formula & symmetry & case & functional & volume [Å³ per atom] & experimental value \\
\hline
TiCo$_2$Ge & I4/mmm, tetragonal & - & r2SCAN+rVV10 & 12.1 & - \\
Pt$_2$PdAl & Fmmm, orthorhombic & - & optB88-vdW & 15.1 & - \\
cubic gallium nitride & - & - & PET-OMat-S (machine-learned potential) & 11.8 & GaN (P63mc): volume = 11.52 Å³/atom (diffraction) \\
Mo$_2$Ru$_3$Al & P4/mmm, tetragonal & - & mBEEF & 13.9 & - \\
Ti2RuPtGa2 & P-6m2 & - & r2SCAN+SOC & 14.8 & - \\
Ag2Al2STe3 & C2 & - & PBEsol & 27.3 & - \\
Sr$_3$CaTe$_4$ & Cmmm, orthorhombic & - & PBEsol+D3(BJ)-ATM & 33.4 & - \\
Pt$_3$Au$_2$Cu & P-3m1, trigonal & under uniaxial strain of -1.5% in the [1-100] direction & r²SCAN & 15.4 & - \\